DFT results

HfTa3C4 (space group Pm-3m), at 7.5 GPa by PET-OMAD-S (machine-learned potential) (remark: without LO-TO splitting) → highest-frequency Γ mode without LO–TO splitting 682 cm⁻¹
SiSn (space group R3m), -2.25% uniaxial strain along [11-20] by MACE-MPA-0 (machine-learned potential) → volume 27.2 Å^3/atom
Pb3P2As4Cl4 (space group P3m1, trigonal), at 4 GPa by LDA (remark: doubtful) → density of states within about 0.4 eV of the Fermi energy 0.198 states/eV per atom
YSc2Al3N6 (space group C2/m, monoclinic), (001)-plane biaxial strain: -2% by PBEsol → hole effective mass mh* harmonically averaged over directions 0.452 m0, strain-induced change in total energy 13.66 meV/atom, avg. in-plane stress (+ = tension) -10.69 GPa
Ca2AsVO6 (space group I4/m, tetragonal), constrained to the Ca2SbVO6 lattice by PBEsol (remark: doubtful: the gap is so narrow that the bands may be crossed or inverted) → calculated band gap Eg 0.08 eV
β-quartz SiO2, (10-10)-plane biaxial strain: +1.2% by optB88-vdW → volume 14.2 Å^3/atom; vs lab value: unstrained SiO2 (P6222): volume = 13.23 Å³/atom (diffraction)
SnSi2O6 (space group C2, monoclinic), (001)-plane biaxial strain: -0.8% by PET-MAD-S 1.6 (machine-learned potential) → volume 14.1 Å^3/atom
In2GaAlSb4 (space group Pmm2, orthorhombic) by r2SCAN → longest Al bond length in the first coordination shell 2.700 Å
LuBa2Cu3O6 (space group P4/mmm, tetragonal) by r2SCAN (remark: doubtful) → density of states within about 0.4 eV of the Fermi energy 0.220 states/eV per atom
Ge3Si (space group P3m1, trigonal), sheared by +3.6% between the [1-100] and [0001] axes by PBEsol → mean nearest-neighbour distance 2.418 Å, shortest Ge–neighbor distance in the first coordination shell 2.409 Å, longest Ge bond length in the first coordination shell 2.471 Å
CsCu3S2 (space group P-3m1), -4.5% uniaxial strain along [1-100] by PBE (remark: doubtful) → electron effective mass 0.48 m0
In4ISe2S (space group Cm, monoclinic), at 4 GPa by LDA (VWN) → density of states within about 0.2 eV of the Fermi energy 0.389 states/eV per atom